Calculated properties

Q: What does PBEsol+DMFT give for FeCl₂F₆ [R3̄] (at 6 GPa)?
A: The long-time d-shell moment in the paramagnet (maximum over sites) is 2.926 Bohr magnetons and the max. d-shell μ_inst is 3.133 Bohr magnetons.

Q: What does vdW-DF give for BaLiZnAl [R3m]?
A: The DOS near E_F (about ±0.2 eV) is 0.452 states/eV per atom and the mean Fermi speed is 4.536 10⁵ m/s.

Task: estimate the r²SCAN result for Mg2CdZnSe4 [Cm].
Answer: average nearest-neighbor distance at the 4-coordinate Se site 2.564 Å

Q: What does r²SCAN give for PtNi₃Mn [I4mm] (remark: not the ground state; doubtful)?
A: The volume is 12 Å^3/atom.

Q: What does GGA-PBEsol give for β-Nb2C [P-31m] (at 9 GPa)?
A: The DOS near E_F (about ±0.2 eV) is 0.430 states/eV per atom.

Task: estimate the SCAN result for face-centered cubic V.
Answer: calculated bandgap energy 0.0 eV
In the lab, V (Im-3m) shows a band gap of 0 eV (a metal, no gap).

Task: estimate the r²SCAN result for ZnCu₂GeSTe₃ [Amm2].
Answer: volume 25 Å^3/atom

Task: estimate the HSE06+D3 result for Tl₂O₂ClBr [Pmm2] (remark: doubtful).
Answer: directionally averaged hole effective mass (harmonic mean) 1.065 m_e

Task: estimate the HSE06+D3 result for C₁₂H₁₄Cl₂N₂O₈ [P1̄] (at 1.5 GPa).
Answer: largest H–ligand distance in the first coordination shell 1.086 Å and ΔV/V_0 -7.590 %

Task: estimate the PET-OMat-S (machine-learned potential) result for wurtzite BeO [P6₃mc] (-2.4% uniaxial strain along [1-100]).
Answer: volume 7 Å^3/atom
In the lab, unstrained BeO (P63mc) shows a volume of 6.90 Å³/atom (diffraction).

Task: estimate the GGA-PBEsol result for AuKTeSe₂ [C2/c] (remark: doubtful).
Answer: average ε_∞ 11.80 and directionally averaged long-wavelength refractive index 3.435

Task: estimate the MACE-MPA-0 (machine-learned potential) result for Rh2GeAs [Pmc21] (remark: without LO-TO splitting).
Answer: top zone-centre optical mode 239 cm⁻¹

Task: estimate the GGA-PBEsol result for Sc6Mn3AlGa2C3 [C2/m] (-2.4% uniaxial strain along [100]).
Answer: volume 15 Å^3/atom

Q: What does AM05 give for Sc₂S₂Te [Immm]?
A: The electron effective mass m* is 0.55 m_e.

Q: What does r²SCAN give for SnInAu [R3m]?
A: The volume is 24 Å^3/atom.

Q: What does MACE-MPA-0 (machine-learned potential) give for Sn₃Rh₇ [C2/m] (+1.5% uniaxial strain along [010])?
A: The volume is 16 Å^3/atom.

Q: What does r²SCAN+rVV10 give for Sn₄Ru [P3₁21]?
A: The volume is 23 Å^3/atom.

Q: What does MACE-MPA-0 (machine-learned potential) give for Ni₄VZr₂Si₄ [Imm2] (remark: without LO-TO splitting)?
A: The top zone-centre optical mode is 394 cm⁻¹.

Q: What does sX-LDA give for Ga₂CuPS₂ [I4̄m2] (+3% uniaxial strain along [001])?
A: The calculated minimum vertical band gap is 1.553 eV.

Q: What does SCAN give for PbSi₈C [R3m] (remark: doubtful: it includes the strain energy of another functional's geometry)?
A: The ΔE_f is 0.4 eV/atom.

Q: What does PET-OMat-S (machine-learned potential) give for Sc₄SiPS₂ [F222]?
A: The volume is 19 Å^3/atom.

Q: What does rSCAN give for SnCd₃Te₄ [Pm3̄m] (+0.75% shear strain between [110] and [001])?
A: The DOS near E_F (about ±0.2 eV) is 0.176 states/eV per atom, the strain-induced change in total energy is 0.108 meV per atom and the shear stress is 0.159 GPa.

Q: What does GGA-PBEsol give for Mg₂As₂O₇ [P1̄]?
A: The absorption edge at α = 10 μm⁻¹ is 4.379 eV, the R at 589 nm is 9.830 %, the refractive index at 589 nm is 1.913, the Im(ñ) at 589 nm is 0.000, the refractive index at 193 nm is 1.939 and the Im(ñ) at 193 nm is 0.402.

Q: What does r²SCAN give for In₂NiLu [Cmcm]?
A: The volume is 20 Å^3/atom.

Q: What does GGA-PBEsol give for TiNiCu2 [P4/nmm]?
A: The DOS near E_F (about ±0.2 eV) is 0.506 states/eV per atom.

Q: What does GGA-PBEsol give for Sc2AsSb [Fd-3m]?
A: The ΔE_f is -1.2 eV/atom.

Q: What does r²SCAN give for YGe₂ [I4₁/amd] (+1% biaxial strain in the (001) plane)?
A: The DOS near E_F (about ±0.2 eV) is 0.318 states/eV per atom, the strain-induced change in total energy is 1.945 meV per atom and the mean biaxial stress (tension positive) is 1.494 GPa.

Q: What does BEEF-vdW give for Ti2Se3 [R-3m] (+2% uniaxial strain along [11-20])?
A: The volume is 22 Å^3/atom.

Q: What does GGA-PBEsol give for K₃SeO₄F [I4/mcm] (+2.25% shear strain between [100] and [001])?
A: The strain-induced change in total energy is 0.615 meV per atom and the shear stress is 0.519 GPa.

Task: estimate the GGA-PBEsol result for RuCu₃F₇ [Cm].
Answer: longitudinal sound velocity v_l (polycrystalline) 3.735 km s⁻¹, polycrystalline transverse sound velocity 1.631 km s⁻¹ and Debye temperature from elastic wave velocities 234.9 K

Q: What does r²SCAN give for GaNiW₆ [Pm3̄] (+3.6% biaxial strain in the (110) plane, other dimensions held)?
A: The DOS near E_F (about ±0.2 eV) is 0.592 states/eV per atom, the strain-induced change in total energy is 71.39 meV per atom and the mean biaxial stress (tension positive) is 19.46 GPa.

Task: estimate the GGA-PBEsol result for VMnFe4 [F-43m] (remark: doubtful).
Answer: DOS near E_F (about ±0.2 eV) 1.184 states/eV per atom, near-E_F spin polarization -20.47 %, Hill shear modulus 101.3 GPa, aggregate Young's modulus Y (VRH) 254.7 GPa, c11 279.9 GPa and c12 122.0 GPa